Simulation summary

* V2MgO2F8 in C2/m, 2D sheet, 2 layers: HISS computed Eg (direct) 6.427 eV
* MgSnSi2O6 in C2/c, (001) surface, 5.1 Å film: HISS computed Eg (direct) 5.922 eV
* silver chloride in R3m: WC computed Eg (direct) 1.092 eV; vs observed: AgCl (phase not stated): smallest direct gap = 5.46 eV (4.2 K, exciton peak plus binding energy, optical absorption)
* Ca4GeS5(100) surface in I4, 17.7 Å film: HLE16 computed Eg (direct) 3.135 eV
* Ge2SSe in Pmc21, 2D sheet, 2 layers: PBE0@PBE computed Eg (direct) 2.244 eV; vs observed: bulk Ge2SSe (alloy, Pnma): smallest direct gap = 1.38 eV (polarised absorption and photoreflectance)
* W2S3Se in P21/m, 2D sheet, 2 layers: HSE06@PBE computed Eg (direct) 2.186 eV
* In2Zn2O5(11-20) surface in R3m, 5.2 Å film: HSEsol+SOC computed Eg (direct) 2.236 eV
* In2AlAs3 in P63mc, (10-10) surface, 3.6 Å film: HSE06 computed Eg (direct) 2.262 eV
* LiKBr2(010) surface in Cmcm, 21.7 Å film: mBEEF computed Eg (direct) 4.902 eV
* Al2Ga3P5(100) surface in Imm2, 3.9 Å film: r2SCAN computed Eg (direct) 2.402 eV
* SnCsF2Br(010) surface in Cm, 7.1 Å film: BEEF-vdW computed Eg (direct) 3.386 eV
* Zn3HgS4(11-20) surface in P3m1, 5.8 Å film: r2SCAN+rVV10 computed Eg (direct) 2.420 eV
* ZrSSe in P2/m, 2D sheet, 2 layers: vdW-DF computed Eg (direct) 0.708 eV
* Hg2Cd3Se5(11-20) surface in R3m, 8.6 Å film: HSEsol computed Eg (direct) 1.685 eV
* SnZrSSe3 in Pmn21, 2D sheet, 2 layers: HSE06+D3(BJ) computed Eg (direct) 1.109 eV
* NiRh2Cs2S4(110) surface in Fmmm, 10.1 Å film: PBEsol (remark: doubtful: the gap is so narrow that the bands may be crossed or inverted) computed Eg (direct) 0.093 eV
* Al2O3 in Cmc21: HSE06 computed Eg (direct) 6.071 eV; vs observed: Al2O3 (α, R-3c): band gap = 8.7 eV (single crystal)
* HgCd2Se2Te(010) surface in Cm, 4.4 Å film: HSE06 computed Eg (direct) 2.441 eV
* LiRbCl2 in P4/nmm: r2SCAN computed Eg (direct) 5.962 eV
* hafnium oxide, film with its surfaces parallel to the (110) planes, about 11 Å thick: HSE06 computed Eg (direct) 5.326 eV
* ZnBeTe2, film with its surfaces parallel to the (010) planes, about 8 Å thick ({11-20} on the underlying hexagonal axes), with S for the outermost Te: PBEsol computed Eg (direct) 2.576 eV
* In4P3As in R3m, (11-20) surface, 8.4 Å film: HSE06 computed Eg (direct) 1.824 eV
* Al3AsSb2 in I-4m2: PBEsol computed Eg (direct) 0.894 eV
* α-lead dioxide(010) surface, 11.9 Å film: HSE12s computed Eg (direct) 1.428 eV